DFT results

PET-OMAD-S (machine-learned potential) gives Pd7Ga3 in C2/m (-2% biaxial strain in the (001) plane) a mean atomic volume of 14.1 Å3/atom. PET-OMAD-S (machine-learned potential) gives Na₂O in Pnma, No. 62 (uniaxial [100] strain of +2%) a mean atomic volume of 13.4 Å3/atom. When unstrained Na2O (Fm-3m) is measured, the volume is 14.25 Å³/atom (diffraction). GGA-PBEsol gives Ti2SiGe in C2/m (-1.2% biaxial strain in the (001) plane) a longest Si bond length in the first coordination shell of 3.079 Å and a strain perpendicular to the (001) plane of 1.666 %. GGA-PBEsol gives Be2YN2Cl in P-6m2 (-1.6% biaxial strain in the (0001) plane) a CBM effective mass of 0.97 m_0.